DFT results

KF [Fm-3m] | PBEsol+D3(BJ) | V/N: 18 Å^3/atom [expt.: volume 19.11 Å³/atom (diffraction)]
NaInW2O8 [P2/c], P2/c order with 100% unlike pairs | vdW-DF | calculated E_gap: 3.1 eV
L12 Ni3Pt [Pm-3m] | vdW-DF2 | net magnetic moment μ: 0.6 μB per atom [expt.: saturation moment per atom 0.38 μB (Cu3Au type (L1_2), ordered, annealed, ordered; extrapolated to 0 K)]
Ga2Ca [P6_3/mmc] | PBE | electronic density of states near the Fermi level (within about 0.2 eV): 0.143 states/eV per atom
VHf2S6, two-dimensional structure | PBEsol | spin polarization around the Fermi energy: 93.87 %
rorisite (CaFCl) [P4/nmm], at 10 gigapascals | PBEsol | static relative permittivity: 8
Mo4Se7Te [Cm], +1% uniaxial strain parallel to [001] | GFN1-xTB (tight binding) | calculated minimum direct energy gap: 1.174 eV
WMo2S4Se2 [P3m1] | GFN1-xTB (tight binding) (remark: doubtful: it relaxed to a cell whose proportions differ from the given one's by over 8%) | calculated minimum direct energy gap: 0.566 eV
NbBiCa2O6 [Amm2] | r2SCAN (remark: doubtful) | m_h* (harmonic average over directions): 1.674 m_e
NbLaBa2O6 [Fm-3m] | BLYP | V/N: 17 Å^3/atom [expt.: NbLaBa2O6 (C2/m): volume 15.61 Å³/atom (300 K, diffraction)]
MoAg [Cmmm], -2.4% biaxial strain in the (100) plane | PBE (remark: doubtful) | energy relative to the unstrained structure: 2.746 meV per atom
AlCuAgPt [Pmmm], +1% uniaxial strain parallel to [010] | PBEsol | V/N: 14 Å^3/atom
α-PbO2-type tin dioxide [Pbcn], (010) in-plane biaxial strain of -1% | PBEsol | static relative permittivity: 13 [expt.: unstrained SnO2 (cassiterite, P42/mnm): static permittivity 14 (natural mineral, dielectric-liquid separation method)]
V4FeS8 [F-43m] | WC | net magnetic moment μ: 0.8 μB per atom
SnCoRu2 [Fm-3m] | rev-vdW-DF2 | electronic density of states near the Fermi level (within about 0.2 eV): 1.677 states/eV per atom | mean Fermi velocity ⟨v_F⟩: 1.915 10⁵ m/s | spin polarization around the Fermi energy: -17.52 % | arithmetic mean of the Voigt and Reuss shear moduli: 68.84 GPa | E_VRH: 185.2 GPa | C11: 259.7 GPa
Re2AuCuO8 [I-4] | MACE-MPA-0+D3(BJ) (machine-learned potential) | formation energy per atom: -1.2 eV/atom